Calculated properties

Ti2Cu (I4/mmm), (001) surface, 21.2 Å film
functional: WC
work function Φ: 4.02 eV

RuIr(11-20) surface (R-3m), film thickness 6.7 Å
functional: DFT (PBEsol)
work function Φ: 4.57 eV

TiWSi4 (F222), (110) surface, 6.1 Å film
functional: DFT (PBEsol)
work function Φ: 4.35 eV

CrSi2(110) surface (I4/mmm), film thickness 13.1 Å
functional: DFT (PBEsol)
remark: doubtful
work function Φ: 4.28 eV
observed: CrSi2 (P6222): work function 3.7 eV

RuNiGeSi(100) surface (P21), film thickness 14.0 Å
functional: DFT (PBEsol)
work function Φ: 4.37 eV

MoRu (P-6m2), (11-20) surface, 6.8 Å film
functional: DFT (PBE)
work function Φ: 4.21 eV

Zr2PtCu, (110)-oriented film, approx. thickness 9 Å, Au instead of the outermost Cu
functional: DFT (PBEsol)
work function Φ: 3.85 eV

cubic Na3Bi(110) surface, film thickness 10.7 Å
functional: MS2
work function Φ: 3.28 eV

AuIn(110) surface (P4/mmm), film thickness 13.0 Å
functional: revPBE+D3(BJ)
work function Φ: 4.12 eV

TiMo, (001) film, about 10 Å thick ({211} on the underlying cubic axes)
functional: DFT (PBE)
work function Φ: 3.44 eV

cubic TiC(110) surface, film thickness 19.9 Å
functional: DFT (PBEsol)
work function Φ: 4.00 eV
observed: work function 3.7 eV ((110) face)

Cu3Sn(0001) surface (P63/mmc), film thickness 6.4 Å
functional: MS2
work function Φ: 4.65 eV

ZrB12(001) surface (Fm-3m), film thickness 11.1 Å
functional: DFT (PBEsol)
work function Φ: 5.27 eV

PtPdGeSi (Pmn21), (100) surface, 5.3 Å film
functional: DFT (PBE)
work function Φ: 4.48 eV

Ta2WS6 (Cm), free-standing 2D crystal, 2 monolayers
functional: DFT-LDA
work function Φ: 6.18 eV

Ir3Pt(010) surface (Pmmn), film thickness 7.7 Å
functional: DFT (PBE)
work function Φ: 5.58 eV

IrRh3As4I4, sheet
functional: DFT (PBE)
work function Φ: 4.58 eV

BiTaSe4 (Cm), free-standing 2D crystal, 2 monolayers
functional: PBE+D3(BJ)
work function Φ: 5.42 eV

CuSn4(110) surface (Ccce), film thickness 11.3 Å
functional: DFT (PBE)
work function Φ: 4.13 eV

Hf6Al2CN(110) surface (C2/m), film thickness 12.7 Å
functional: revPBE
work function Φ: 2.71 eV

Zr2PtNi(010) surface (P21/m), film thickness 4.2 Å
functional: DFT (PBE)
work function Φ: 4.01 eV

ZrMoS4 (Pmma), free-standing 2D crystal, 2 monolayers
functional: r²SCAN+rVV10
work function Φ: 6.37 eV

Rb3Bi(0001) surface (P63/mmc), film thickness 17.4 Å
functional: DFT-LDA
remark: doubtful
work function Φ: 2.40 eV

Ta2NbC3 (P-3m1), (10-10) surface, 10.9 Å film
functional: DFT-LDA
work function Φ: 4.27 eV

beta-NiAl(110) surface, film thickness 8.1 Å
functional: DFT (PBE)
work function Φ: 4.56 eV
observed: work function 4.81 eV (CsCl structure (B2), (110) face, photoemission low-energy cutoff)

WTiN2(10-10) surface (P-3m1), film thickness 7.3 Å
functional: DFT (PBEsol)
work function Φ: 4.39 eV

Ta2BP(11-20) surface (R-3m), film thickness 10.0 Å
functional: r2SCAN meta-GGA
work function Φ: 4.43 eV

VMnC(100) surface (I-4m2), film thickness 5.9 Å
functional: PW91
remark: doubtful
work function Φ: 4.35 eV

SnSeTe, I_Se defect in a sheet, 25% I-doped
functional: DFT (PBEsol)
remark: doubtful
work function Φ: 5.13 eV

Co2Cu2Al (Imm2), (110) surface, 6.2 Å film
functional: rVV10
work function Φ: 4.92 eV

RuFeBr6 (R3), free-standing 2D crystal, 2 monolayers
functional: DFT-LDA
work function Φ: 5.90 eV

GdYGe2(010) surface (Amm2), film thickness 4.3 Å
functional: r2SCAN meta-GGA
work function Φ: 3.64 eV